Formula, Symmetry, Case, Method, Remark, Result, experiment
Cd2NiO4, P4122, temperature: 300, r2SCAN+U, -, r²SCAN+U Boltzmann transport lattice thermal conductivity κ_lat along [001] at 300 K 4.46 W m⁻¹ K⁻¹, -
Al2O3, Cm, -, hybrid DFT (HSE06), without LO-TO splitting, highest phonon wavenumber at q = 0 (without LO–TO splitting) 992 cm^-1, "Al2O3 (corundum, R-3c): highest zone-centre phonon 751 cm⁻¹ (ceramic, Raman backscattering)"
MgLi2Si4Se2S2, P-3m1, (0001) surface plane, r2SCAN+rVV10, -, IP 3.51 eV, -
MgAg2SiTe4, I-42m, temperature: 300, DFT (PBEsol), -, "κ_lat,c (300 K, BTE, PBEsol) 0.85 W m⁻¹ K⁻¹", -
Cr2O3F, Amm2, -, DFT (r2SCAN), -, ΔHf -2.46 eV per atom, -
Pt2SbTe2, P63/mmc, -, r2SCAN+D4, -, magnetic moment per atom 0.00 Bohr magnetons per atom, -
Ga2ZnSiAs4, I-42m, "wavelength: 681, thickness: 600, diameter: 5, bias: 1.2, gap: HSE06, bands: hse06", "a photodiode's simulation (drift-diffusion, with HSE06's gap and carriers and r2SCAN's spectrum)", -, photodetector bandwidth 79.68 GHz; photodiode quantum efficiency (QE) at 681 nm 67 %; product of 3 dB bandwidth and QE 53.74 GHz; saturation current density J_sat 39518.7 A/cm², -
AuNaO2, C2/m, temperature: 300, Boltzmann equation in r2SCAN, -, orientation-averaged phonon thermal conductivity at 300 K from r²SCAN Boltzmann transport calculations 17.88 W m⁻¹ K⁻¹; r2SCAN phonon thermal conductivity κph in the direction of poorest heat conduction at 300 K 3.73 W m⁻¹ K⁻¹; maximum-to-minimum directional phonon thermal conductivity ratio at 300 K from the r²SCAN functional 11.8; r2SCAN average phonon linewidth-to-frequency ratio at 300 K 2.5 %; coherence fraction κC/(κP + κC) at 300 K from r2SCAN BTE calculations 1.01 %, -
Bi3S4Cl, C2/m, -, an optimally tuned hybrid (PBE-based), -, tuned fraction of short-range exact exchange 21.5 %; spatial spread of the Wannier orbital on which the hybrid functional is tuned 3.04 Å², -
RuPaSiP7, P-3, -, hybrid DFT (HSE06), -, computed band gap Eg 0.92 eV, -
CeTiN2, Pmmn, -, DFT (r2SCAN), -, V/N 13.1 Å3/atom, -
Hg2TeF5, Cm, "wavelength: 633, thickness: 10", "r2SCAN, from the optical spectrum", -, plasma frequency of the conduction electrons 1.94 eV, -
Pd2CsP2, I4/mmm, (105) surface plane, DFT (r2SCAN), -, work function φ 3.14 eV, -
Co11Ca2O22, P1, -, r2SCAN+U, -, crystallographic density Dx 4.45 g/cc; energy relative to the most stable decomposition products 90 meV/atom, -
Bi2Sn2Te3, R-3m, -, rev-vdW-DF2, -, ΔHf -0.17 eV per atom, -
ScSb, F-43m, -, HSE06+D3, -, optical permittivity ε_opt 7.83; lowest optical phonon frequency at Γ 230 cm^-1; top of the phonon spectrum at Γ with the LO–TO correction applied 270 cm^-1, -
Sc4GeS3, I4/mmm, -, DFT (r2SCAN), -, ΔHf -1.86 eV per atom, -
AcP, Fm-3m, "temperature: 600, bands: hse06, carriers: electrons, doping: 19", r2SCAN's bands fitted to HSE06's (with spin-orbit coupling), -, band gap used in the calculation (HSE06 with spin-orbit coupling) 0.45 eV, -
GaAuTe2, I-42d, -, r2SCAN+rVV10, -, ΔHf -0.22 eV per atom, -
MgGe4S2, R-3m, -, HSE06+D3, -, computed Eg^dir 1.21 eV; crystallographic density Dx 4.26 g/cc; energy relative to the most stable decomposition products 20 meV/atom, -
PtIrP4, P21/c, -, evGW0, -, computed band gap Eg 0.97 eV, -
SnTiO3, I4, -, DFT (r2SCAN), -, bulk modulus K 60 GPa, SnTiO3 (R-3): bulk modulus 23 GPa (synchrotron powder diffraction in a diamond anvil cell to 19 GPa)
IrAuAg2S4, Pbam, -, DFT (r2SCAN), -, magnetic moment per atom 0.00 Bohr magnetons per atom, -
Cu5Te4, Pmm2, -, DFT (r2SCAN), -, crystallographic density Dx 7.14 g/cc; energy relative to the most stable decomposition products 5 meV/atom; atomization energy per atom 3.25 eV per atom; N(EF) 0.41 per eV per atom, -